Calculated properties

Bi2AcYO6 [R3, no. 146] by DFT (r2SCAN) -> volume 16.9 Å³ per atom
orthorhombic inverse perovskite Ca3GeO [Pnma, no. 62] by DFT (r2SCAN) -> volume 20.9 Å³ per atom [observed: volume 21.12 Å³/atom (diffraction)]